compound  space group  method  cell volume per atom [Å^3/atom]  experiment
La2Pt6Si (lanthanum platinum silicide)  P4mm  LDA  17.9  -
TiRhZn intermetallic  P-3m1  r²SCAN  14.4  -
lithium metagermanate  C2/c  r²SCAN  8.4  Li2GeO3 (Cmc21): volume = 10.66 Å³/atom (diffraction)
Bi6UO12 (bismuth uranium oxide)  R-3  r²SCAN  16.4  -
Cd14GeTe16  P1  r2SCAN+rVV10  34.4  -
ScHfPd2 intermetallic  Fm-3m  r²SCAN  18.0  -
Mn5Co3B32  P2/m  r²SCAN  7.2  -
YMoN2 (yttrium molybdenum nitride)  Pnma  r²SCAN  12.0  -